Computed values

LiMoN2 (space group Cm), Ru-on-Mo substitution, ε_biaxial = +2%, strain plane (10-10) in the ordered-cell basis, Ru doping level 25%
functional: AM05
density of electronic states g(E) within roughly 0.4 eV on either side of the Fermi level: 0.219 states/eV per atom

Ti4CN3 (space group Pm-3m)
functional: DFT (PBEsol)
density of electronic states g(E) within roughly 0.4 eV on either side of the Fermi level: 0.351 states/eV per atom
modulus of rigidity (Hill average): 220.1 GPa
Hill-averaged Young's modulus: 528.6 GPa
mixing enthalpy with respect to Fm-3m TiN and Fm-3m TiC: -28.04 meV atom⁻¹
Poisson's ratio (Hill): 0.201
longitudinal sound velocity v_l (polycrystalline): 10.43 km s⁻¹

Th2GaH4 (space group I4/mcm), Si-on-Ga substitution, 1 of 6 replaced
functional: DFT (PBEsol)
remark: doubtful: the average over energy may be far from the value at the Fermi level itself, and can even change the other way
density of electronic states g(E) within roughly 0.4 eV on either side of the Fermi level: 0.288 states/eV per atom

PtSTe (space group Cm), P-on-Te substitution (site 2 of 3), 1 of 12 replaced
functional: DFT (PBE)
density of electronic states g(E) within roughly 0.4 eV on either side of the Fermi level: 0.262 states/eV per atom

alpha-Sn
functional: DFT (PBE)
density of electronic states g(E) within roughly 0.4 eV on either side of the Fermi level: 0.078 states/eV per atom

TiNiSi4 (space group P4/mmm), Cu-on-Ni substitution, 1 of 4 replaced
functional: r2SCAN meta-GGA
density of electronic states g(E) within roughly 0.4 eV on either side of the Fermi level: 0.286 states/eV per atom

InCu3O2 (space group R-3m), Zn substituting for Cu, 1 in 12
functional: DFT (PBEsol)
density of electronic states g(E) within roughly 0.4 eV on either side of the Fermi level: 0.179 states/eV per atom

ZrNb3C4 (space group R-3m)
functional: DFT (PBEsol)
density of electronic states g(E) within roughly 0.4 eV on either side of the Fermi level: 0.330 states/eV per atom

Zn2In2Se3S (space group P4/mmm)
functional: DFT-LDA
density of electronic states g(E) within roughly 0.4 eV on either side of the Fermi level: 0.208 states/eV per atom
highest Γ-point phonon frequency of the simulation cell: 227.8 cm-1

Hf2TiN3 (space group P-3m1), neutral Ti vacancy defect, 48-site supercell
functional: LAK
density of electronic states g(E) within roughly 0.4 eV on either side of the Fermi level: 0.312 states/eV per atom

W2PtAl5 (space group P4/mmm), Ga substituting for Al (next to 8 Al and 4 W), 1 in 20
functional: DFT (PBEsol)
remark: doubtful: the average over energy may be far from the value at the Fermi level itself, and can even change the other way
density of electronic states g(E) within roughly 0.4 eV on either side of the Fermi level: 0.503 states/eV per atom

pyrite-type SiP2 (space group Pa-3)
functional: r2SCAN meta-GGA
density of electronic states g(E) within roughly 0.4 eV on either side of the Fermi level: 0.102 states/eV per atom

Hf4CN3 (space group Cmmm), B-on-N substitution (site 1 of 2), 8.33% B doping
functional: DFT-LDA
density of electronic states g(E) within roughly 0.4 eV on either side of the Fermi level: 0.236 states/eV per atom

delafossite PdCoO2 (space group R-3m), Cu substituting for Pd, 25% Cu
functional: DFT (PBEsol)
density of electronic states g(E) within roughly 0.4 eV on either side of the Fermi level: 0.348 states/eV per atom

LiGe (space group I41/amd)
functional: r2SCAN meta-GGA
density of electronic states g(E) within roughly 0.4 eV on either side of the Fermi level: 0.203 states/eV per atom

RhAl3 (space group P4/mmm), Au-on-Rh substitution, 1 of 8 replaced
functional: rev-vdW-DF2
density of electronic states g(E) within roughly 0.4 eV on either side of the Fermi level: 0.404 states/eV per atom

TiTa3Nb2N6 (space group Pm), neutral Ta vacancy defect (site 3 of 3), 24-site supercell
functional: DFT (PBEsol)
remark: doubtful: the average over energy may be far from the value at the Fermi level itself, and can even change the other way
density of electronic states g(E) within roughly 0.4 eV on either side of the Fermi level: 0.279 states/eV per atom

TaVN2 (space group P-6), Nb-on-Ta substitution (site 1 of 3), 16.7% Nb doping
functional: DFT (PBE)
density of electronic states g(E) within roughly 0.4 eV on either side of the Fermi level: 0.243 states/eV per atom

Mo2TaNbO8 (space group Cmm2)
functional: DFT-LDA
density of electronic states g(E) within roughly 0.4 eV on either side of the Fermi level: 0.405 states/eV per atom
mixing enthalpy with respect to P-421m MoTaO4 and P-421m MoNbO4: -1.777 meV atom⁻¹

MgCuZn (space group Imma), Cd-on-Mg substitution, 25% Cd doping
functional: r2SCAN meta-GGA
density of electronic states g(E) within roughly 0.4 eV on either side of the Fermi level: 0.216 states/eV per atom

HfTi4N5 (space group C2/m), C substituting for N (next to 2 Hf and 4 Ti), 1 in 15
functional: DFT (PBE)
density of electronic states g(E) within roughly 0.4 eV on either side of the Fermi level: 0.398 states/eV per atom

ordered Ta0.5Nb0.5Al3 (space group Cmmm), neutral Nb on the Ta site, 32-site supercell
functional: r2SCAN meta-GGA
density of electronic states g(E) within roughly 0.4 eV on either side of the Fermi level: 0.135 states/eV per atom

Ge2Si4C (space group Cm)
functional: r2SCAN meta-GGA
density of electronic states g(E) within roughly 0.4 eV on either side of the Fermi level: 0.052 states/eV per atom

CaCo2As2 (space group I4/mmm)
functional: DFT-LDA
density of electronic states g(E) within roughly 0.4 eV on either side of the Fermi level: 0.727 states/eV per atom
spin polarisation near the Fermi level: 3.47 %
maximum site-projected spin moment: 0.563 μ_B
measured: ordered moment 0.37 μB (for Co, 10 K, saturation magnetisation)